First-principles data

* Ir0.254Ni0.746 (Fm-3m), random solid solution: r²SCAN V/N 11.7 Å³/atom
* Sr0.5Ba1.5In2O5 (Ima2), random solid solution: r²SCAN V/N 16.7 Å³/atom
* rhombohedral Ac1 At2 H1 (R3m): r2SCAN+rVV10 V/N 34.2 Å³/atom
* murchisite (Cr5S6) (P-31c): r²SCAN V/N 16.6 Å³/atom [observed: volume 16.21 Å³/atom (diffraction)]
* monophosphate tungsten bronze W4O10(PO4): r²SCAN V/N 13.7 Å³/atom [observed: volume 13.56 Å³/atom (diffraction)]
* BeSe0.508S0.492 (F-43m), random solid solution: r²SCAN V/N 15.8 Å³/atom
* Magnéli phase V6O11: r²SCAN V/N 10.0 Å³/atom [observed: volume 10.00 Å³/atom (diffraction)]
* Ca4Ni3C5 (C2/m): r²SCAN V/N 15.5 Å³/atom
* monoclinic Cr3 La2 Mo1 O12 Sr2 (C2/m): r2SCAN+U V/N 11.9 Å³/atom
* SrSn0.75Hf0.25O3 (I4/mcm), random solid solution: r²SCAN (remark: The cell didn't keep the structure that is given, since the atoms of one kind of site moved 0.32 Å together, so its values are those of a distorted form) V/N 13.4 Å³/atom
* Sr0.714Ba1.286In2O5 (Ima2), random solid solution: r²SCAN V/N 16.5 Å³/atom
* orthorhombic Cl2 F1 Ru1 (Immm): r2SCAN+rVV10 V/N 18.9 Å³/atom
* ZrSe2.667S0.333 (P21/m), random alloy: r2SCAN+rVV10 V/N 23.8 Å³/atom
* monoclinic Ga1 Se1 (C2/m): r2SCAN+rVV10 V/N 24.7 Å³/atom [observed: Ga1 Se1 (P63/mmc): volume 24.24 Å³/atom (diffraction)]
* In0.889Ga0.111Sb (F-43m), random solid solution: r2SCAN+rVV10 V/N 33.9 Å³/atom
* Ba8Rh3S (R-3m): r2SCAN+rVV10 V/N 42.9 Å³/atom